Computed values

Al3V3N8 (aluminum vanadium nitride) (space group No. 174), uniaxially strained by +0.8% along [1-100] by DFT (PBEsol) => strain energy 0.283 meV per atom, longitudinal stress in uniaxial tension (+) or compression (−) 0.932 GPa
Ba3Ti2SnO9 (space group Cmmm), +2.4% uniaxial strain along [100] by DFT (PBE) => strain energy 5.812 meV per atom, longitudinal stress in uniaxial tension (+) or compression (−) 5.703 GPa
beryllium bromide (space group No. 72), uniaxially strained by -1.2% along [001] by PBE+D3(BJ) => strain energy 0.627 meV per atom, longitudinal stress in uniaxial tension (+) or compression (−) -0.566 GPa
In2Ga3AlN6 (indium gallium aluminum nitride) (space group No. 156), (11-20) in-plane biaxial strain of +1.6% by DFT (PBE) => unit-cell parameter a 3.350 Å, cell length c 16.57 Å, crystallographic density D_x 5.742 g/cm^3, ⟨d_NN⟩ 1.997 Å, min. N–1NN distance 1.916 Å, maximum distance from N to its first-shell neighbors 2.226 Å
TaSi4C5 (space group P3m1) by GFN1-xTB (tight binding) => lowest zone-centre optic mode frequency (negative when imaginary) 52.12 cm-1
Ba2S3 (barium sulfide) (space group No. 109) by DFT (PBE) => Hill shear modulus 12.51 GPa, polycrystalline Young's modulus (Hill) 33.30 GPa, elastic tensor component C11 59.32 GPa, elastic tensor component C12 3.67 GPa, elastic tensor component C13 27.58 GPa
Ba3ZrTi2O9 (barium zirconium titanium oxide) (space group No. 25), 5 GPa by SevenNet-l3i5 (machine-learned potential) => cell volume per atom 13.7 Å^3/atom
Ru3Ga4 intermetallic (space group No. 12) by r2SCAN meta-GGA (remark: doubtful: it includes the strain energy of another functional's geometry) => formation energy per atom -0.06 eV/atom
MnFeCr4S8 (manganese iron chromium sulfide) (space group No. 216), uniaxially strained by -2% along [110] by SevenNet-0 (machine-learned potential) (remark: not the ground state) => strain energy 1.446 meV per atom, longitudinal stress in uniaxial tension (+) or compression (−) -1.278 GPa
TaMoSe4 (tantalum molybdenum selenide) (space group No. 187) by PBE+D3(BJ) => cell volume per atom 20.6 Å^3/atom
GdFe5Ge7 (gadolinium iron germanide) (space group No. 44) by PBE+U => largest atomic spin magnetic moment 6.940 μ_B
iridium ditelluride (space group No. 12) by DFT (PBE) => theoretical bandgap energy 0.00 eV; vs measured: band gap = 0 eV (a metal, no gap)
SrHfPt2Ga2 (space group Imm2), at 0.5 GPa by DFT (PBEsol) => N(E) within ~0.2 eV of E_F 0.587 states/eV per atom
Al2In4N5P (space group No. 156), in the unit cell of Ga4Al2N5P by revPBE => theoretical bandgap energy 0.00 eV
ZrSnS4, sheet by HSEsol => conduction band minimum below the vacuum level 6.20 eV
CoFe intermetallic (space group No. 221), uniaxially strained by +3% along [111] by rSCAN => magnetic moment 2.43 μB per atom; vs measured: unstrained CoFe (Pm-3m): saturation moment per atom = 2.5 μB (0 K)
Fe (space group Fm-3m) by EAM (force field) => longitudinal wave velocity of the polycrystalline aggregate 2.999 km s⁻¹, S-wave velocity of the polycrystalline material 1.277 km s⁻¹, elastic-constant Debye temperature T_D 186.5 K; vs measured: Fe (Im-3m): longitudinal speed of sound = 5940 m/s (298 K), transverse speed of sound = 3240 m/s, or 3.24 km/s (298 K, Armco iron); Fe (α, Im-3m): Debye temperature = 467 K (bulk)
rock-salt tin arsenide, [110]–[001] shear strain: +3.6% by LDA (VWN) => theoretical bandgap energy 0.00 eV
CoC2N2S2, sheet, +1.5% uniaxial strain in its plane, at right angles to a shortest lattice vector by DFT (PBE) (remark: without LO-TO splitting) => maximum zone-center phonon frequency (no LO-TO splitting) 2111 cm-1
Ca2CdGe (calcium cadmium germanide) (space group No. 69) by WC => N(E) within ~0.4 eV of E_F 0.400 states/eV per atom
SnLi2TeO6 (space group No. 146) by DFT (PBEsol) => hole effective mass (harmonic mean over directions) 2.360 m_e
TaNbTe5 (tantalum niobium telluride) (space group No. 6) by DFT (PBE) => formation energy per atom -0.02 eV/atom
NaLaTi2O6 (space group I-42m) by SevenNet-0 (machine-learned potential) => lowest zone-centre optic mode frequency (negative when imaginary) -104.0 cm-1
indium nitride by HSEsol => theoretical direct gap E_g,dir 0.679 eV; vs measured: band gap = 0.7 eV (300 K, direct)